| formula | symmetry | case | functional | remark | result | expt. |
|---|---|---|---|---|---|---|
| AgI₂In | - | sheet | LDA | - | VBM depth below vacuum 5.36 eV | - |
| orthorhombic Mo₂TaW | Cmm2 | - | PBE | - | electronic density of states near the Fermi level (within about 0.2 eV) 0.433 states/eV per atom; mean Fermi velocity ⟨v_F⟩ 7.072 10⁵ m/s | - |
| hexagonal Hf₂O₆PbSr | P6̄m2 | - | LAK | - | electron effective mass 0.52 m_e | - |
| trigonal ordered Ge₀.₇₅Si₀.₂₅ | P3m1 | shear strain of +1.8% between the [11̄00] and [0001] directions | Tersoff (force field) | - | strain energy per atom 1.161 meV atom⁻¹; τ 0.941 GPa | - |
| tetragonal AuFeV₂ | P4/mmm | at 12 GPa | PBEsol | - | volume change -5.265 % | - |
| orthorhombic Al₃TaTi₂ | Pmmm | under biaxial strain of +2% in the (100) plane | PBEsol | - | lattice parameter a 2.782 Å; b-axis lattice constant 4.137 Å; c 8.565 Å; density 6.023 g/cm^3; mean nearest-neighbour distance 2.782 Å; shortest bond length from Ta to its first coordination sphere 2.782 Å | - |
| tetragonal CaLiO₂ | P4/mmm | - | PBE+D4 | - | atomic volume 11.7 Å3/atom | - |
| hexagonal Fe₂Ge | P6₃/mmc | - | BLYP | - | magnetic moment 1.15 Bohr magnetons per atom | - |
| tetragonal KLaO₆Zr₂ | I4̄2m | (001) in-plane biaxial strain of +1.6%, no out-of-plane cell relaxation | PBE | - | directionally averaged hole effective mass (harmonic mean) 1.402 m_e; strain energy per atom 6.758 meV atom⁻¹; half-trace of the in-plane stress tensor (compression negative) 4.961 GPa | - |
| trigonal NbPS₆Sr | P312 | cell parameters taken from SrNbSbS₆ | r2SCAN | doubtful | electronic density of states near the Fermi level (within about 0.2 eV) 0.123 states/eV per atom | - |
| LiV2O5 | Pmmn | - | PBEsol | - | maximum spin magnetic moment on a single atom 0.346 Bohr magnetons | - |
| monoclinic BrCl₂La | Pm | ε_[100] = +1.5%, uniaxial | r2SCAN | - | calculated direct gap E_g,dir 4.168 eV | - |
| RuO2 | P42/mnm | +2.4% biaxial strain in the (001) plane | r2SCAN | - | electronic density of states near the Fermi level (within about 0.2 eV) 0.585 states/eV per atom | - |
| hexagonal Co₆Ge₃Si₃Zr | P6̄m2 | at 3 GPa | r2SCAN | - | electronic density of states near the Fermi level (within about 0.4 eV) 0.550 states/eV per atom | - |
| PtSe₄Sn | - | sheet, uniaxially strained in-plane by +2.4%, normal to a shortest lattice vector | PBE | - | strain energy per atom 4.747 meV atom⁻¹; σ_2D (uniaxial, tensile positive) 1.510 N/m | - |
| tetragonal CuInSb | I4mm | - | r²SCAN+rVV10 | doubtful | electronic density of states near the Fermi level (within about 0.2 eV) 0.411 states/eV per atom; mean Fermi velocity ⟨v_F⟩ 9.214 10⁵ m/s | - |
| Mo | Im-3m | +2.4% biaxial strain in the (001) plane | rSCAN | - | electronic density of states near the Fermi level (within about 0.2 eV) 0.595 states/eV per atom; mean Fermi velocity ⟨v_F⟩ 7.981 10⁵ m/s; strain energy per atom 29.77 meV atom⁻¹; half-trace of the in-plane stress tensor (compression negative) 12.06 GPa | - |
| orthorhombic ordered PtGe₀.₅Si₀.₅ | Pmn2₁ | under biaxial strain of -3% in the (001) plane | PBEsol | - | electronic density of states near the Fermi level (within about 0.2 eV) 0.254 states/eV per atom | - |
| CsCl-type PbSe | - | - | rev-vdW-DF2 | - | electronic density of states near the Fermi level (within about 0.2 eV) 0.397 states/eV per atom; mean Fermi velocity ⟨v_F⟩ 4.767 10⁵ m/s; total energy with respect to the Cmcm structure 161.9 meV atom⁻¹ | - |
| Ta2Nb3N5 | Amm2 | - | r2SCAN | doubtful | electronic density of states near the Fermi level (within about 0.2 eV) 0.044 states/eV per atom | - |
| rhombohedral AgF₂H | R3̄m | - | SevenNet-0 (machine-learned potential) | - | incompressibility 36 GPa | - |
| monoclinic Ga₂InN₃ | Cm | ε = -3% along [010], all other strain components zero | PBEsol | doubtful | directionally averaged hole effective mass (harmonic mean) 0.253 m_e | - |
| matlockite (PbFCl) | P4/nmm | at 4 GPa | r2SCAN | - | atomic volume 19.2 Å3/atom | PbFCl (P4/nmm) at ambient pressure: volume 20.31 Å³/atom (diffraction) |
| rhombohedral Cl₁₂Cs₄GaP | R3̄m | - | PBEsol | - | formation energy from the elements -1.44 eV atom⁻¹ | - |
| NbW2Ta | P4mm | - | PBEsol | - | density 16.13 g/cm^3; mean nearest-neighbour distance 2.759 Å; lattice parameter a 3.194 Å; c 6.473 Å; average of the 8 shortest interatomic distances from the Ta site 2.800 Å | - |
| rhombohedral CHf₄N₃ | R3̄m | - | SevenNet-0 (machine-learned potential) | - | formation energy from the elements -1.62 eV atom⁻¹ | - |
| tetragonal CoNi₆Pt | P4/mmm | - | SevenNet-l3i5 (machine-learned potential) | without LO-TO splitting | maximum zone-center phonon frequency (no LO-TO splitting) 285 cm^-1 | - |
| rhombohedral Br₁₂Cs₄InNb | R3̄m | ε_[112̄0] = -0.8%, uniaxial | PBE | doubtful | electron effective mass 2.69 m_e | - |
| monoclinic Cd₃O₈Sc₂Sn | Cm | ε_[001] = +3%, uniaxial | PBEsol0 | - | calculated band-gap energy 3.05 eV | - |
| rhombohedral AlCoO₃ | R3̄ | at 3 GPa | PET-MAD-S 1.6 (machine-learned potential) | - | atomic volume 8.4 Å3/atom | - |
| rock-salt LiCl | Fm-3m | -2% biaxial strain in the (001) plane | PBE+D3(BJ) | - | strain energy per atom 4.344 meV atom⁻¹; half-trace of the in-plane stress tensor (compression negative) -1.880 GPa | - |
| tetragonal AlGaSe₄Zn | I4̄ | - | r2SCAN | - | static k value 9.0 | - |